DFT results

[GGA-PBEsol] Ti3IrCo2 (P-3m1): E_f = -0.58 eV atom⁻¹
[r²SCAN] Rb4F3Br (Pmmm): E_f = -2.60 eV atom⁻¹
[HSE06] Pt2Ni2AgRu3 (P1) (remark: doubtful: it includes the strain energy of another functional's geometry): E_f = 0.29 eV atom⁻¹
[GGA-PBEsol] Rb2SrSn2S4 (C2/m): E_f = -1.11 eV atom⁻¹
[RPA@r²SCAN] Ni3Sn4 (P-3m1): E_f = -0.11 eV atom⁻¹ [experimental value: Ni3Sn4 (C2/m): formation enthalpy = -168 kJ/mol, or -0.249 eV per atom]
[rev-vdW-DF2] POFCl2 (P21/c): E_f = -1.61 eV atom⁻¹
[GGA-PBEsol] PtAg3 (P63/mmc), P63/mmc symmetry prior to optimization: E_f = 0.18 eV atom⁻¹
[r²SCAN+rVV10] HfRuBr6 (P-31m): E_f = -1.35 eV atom⁻¹
[LDA] C4H4Br2 (P-1) (remark: doubtful: it includes the strain energy of another functional's geometry): E_f = 0.01 eV atom⁻¹
[rev-vdW-DF2] Ge2Sn2TeSSe2 (Cm): E_f = -0.31 eV atom⁻¹
[r²SCAN] RbMgAgTe2 (Cmme): E_f = -0.88 eV atom⁻¹
[PET-OMat-S (machine-learned potential)] BaCrS2 (P4/nmm): E_f = -1.28 eV atom⁻¹